BaPt4Ge12 (Im-3): calculated and measured properties

### Debye temperature
| source | value | notes |
|---|---|---|
| PBE, from the elastic constants | 150 K | calculated |
| DFT (r2SCAN) | 178 K | calculated |
| experiment | 247 K | polycrystal, calorimetric, T^3 term of the normal-state heat capacity below 6 K |
| experiment | 209 K | polycrystal, calorimetric, T^3 term of low-temperature heat capacity |

### Lattice constant a
| source | value | notes |
|---|---|---|
| DFT (r2SCAN) | 8.718 Å | calculated |
| experiment | 8.684 Å | 295 K, powder X-ray diffraction |
| experiment | 8.693 Å | powder, 295 K, Guinier X-ray diffraction |

### Band gap
| source | value | notes |
|---|---|---|
| DFT (PBE) | 0.00 eV | calculated |
| DFT (r2SCAN) | 0.00 eV | calculated |
| r2SCAN+rVV10 | 0.00 eV | calculated |
| experiment | 0 eV | filled skutterudite, a metal, no gap |